First-principles data

Task: estimate the r2SCAN+rVV10 result for AuK₂P (space group Cmcm, no. 63).
Answer: calculated E_gap 1.11 eV

Q: What does HSE06 give for AgCd2AlSe4 (space group I-42m)?
A: The calculated E_gap is 1.82 eV.

Q: What does r²SCAN give for MoNbO₄ (space group Cmmm, no. 65)?
A: The calculated E_gap is 0.00 eV.

Q: What does HSE06 give for GaInMgO₄ (space group Imma, no. 74)?
A: The calculated E_gap is 3.55 eV.

Experimentally, As2Ca2Cd (Cmc21) has a band gap of 1.0 eV (UV/vis absorption).
Task: estimate the HSE06+D3 result for As₂Ca₂Cd (space group Cmc2₁, no. 36).
Answer: calculated E_gap 1.49 eV

Task: estimate the HSE06 result for CdCu₂Se₄Si (space group Pmn2₁, no. 31).
Answer: calculated E_gap 1.58 eV

Task: estimate the HSE06 result for S₂SeZn₃ (space group Cc, no. 9).
Answer: calculated E_gap 2.99 eV

Experiment gives SiP (Cmc21) a band gap of 1.71 eV.
Q: What does HSE06 give for SiP (space group P63/mmc)?
A: The calculated E_gap is 1.23 eV.

Q: What does HSE06 give for GeS₄Sr₂ (space group P2₁/m, no. 11)?
A: The calculated E_gap is 3.44 eV.

Task: estimate the r²SCAN result for BaBe2Si2O7 (space group Pmn21).
Answer: calculated E_gap 6.62 eV

Q: What does GW (G₀W₀@r2SCAN) give for Mg4CdS5 (space group R3m)?
A: The calculated E_gap is 3.93 eV.

Task: estimate the HSE06 result for Ba₃S₅Si (space group Pnma, no. 62).
Answer: calculated E_gap 3.82 eV